Calculated properties

Calculations on In2Si2O7 (C2/m) (+1.2% uniaxial strain along [100]) with DFT-PBEsol yield a maximum distance from Si to its first-shell neighbors of 1.645 Å and an average lateral strain of -0.390 %. Calculations on ZnO (F-43m) (at 3 GPa) with GW (G₀W₀@PBE) yield a theoretical band gap of 1.72 eV. Measurements on ZnO (zinc blende, F-43m) at ambient pressure find a band gap of 3.27 eV. Calculations on BaSrCu₂O₄ (Amm2) (+1.6% uniaxial strain along [100], other dimensions held) with DFT-PBEsol yield a D(E) averaged from about 0.2 eV below to about 0.2 eV above EF of 0.185 states/eV per atom. With PET-OMAD-S+D3(BJ) (machine-learned potential), we obtain for Ga₅AlN₆ (Cm) (+3% biaxial strain in the (001) plane) a cell volume per atom of 11.4 A^3/atom. Calculations on Al₃NO₃ (R3̄m) (+2% uniaxial strain along [0001]) with HSE06@PBE yield a theoretical Eg (direct) of 5.687 eV. Calculations on cubic double perovskite Ba₂YNbO₆ (+1% biaxial strain in the (111) plane) with DFT-PBEsol yield a static k value of 92.0. When unstrained Ba2YNbO6 (Fm-3m) is measured, the static permittivity is 29 (ceramic, 300 K, at 4.9 GHz). With DFT-PBEsol, we obtain for Hf₂RuNi (P4/mmm) (+2% biaxial strain in the (001) plane) a cell volume per atom of 16.3 A^3/atom. With SevenNet-0 (machine-learned potential), we obtain for Ti2CuAl (P3m1) a heat of formation of -0.15 eV per atom. With DFT-r2SCAN, we obtain for Hf₂NbMoN₄ (P3m1) (+1.6% biaxial strain in the (0001) plane, other dimensions held) a theoretical band gap of 0.00 eV. With PBE+SOC, we obtain for hcp La (P6₃/mmc) a cell volume per atom of 37.6 A^3/atom. Experimentally, La (Fm-3m) has a volume of 37.13 Å³/atom (diffraction). Calculations on Na₂TeO₃ (Pma2) (-0.75% uniaxial strain along [100]) with PET-OMAD-S (machine-learned potential) yield a cell volume per atom of 15.6 A^3/atom. Experiment gives unstrained Na2TeO3 (P21/c) a volume of 14.67 Å³/atom (diffraction). With DFT-PBEsol, we obtain for SrCaAsI (Pmm2) (-0.5% biaxial strain in the (001) plane) a reciprocal of the direction-averaged inverse hole effective mass of 0.858 m_e, an energy relative to the unstrained structure of 0.115 meV atom⁻¹ and an avg. in-plane stress (+ = tension) of -0.074 GPa.